Benchmark for ZnH4C4O4 (C2/c)

### Volume
| source | value | notes |
|---|---|---|
| r²SCAN+rVV10 | 9.4 Å³/atom | calculated |
| DFT-r2SCAN | 10.34 Å³/atom | calculated |
| measured | 10.05 Å³/atom | 125 K, diffraction |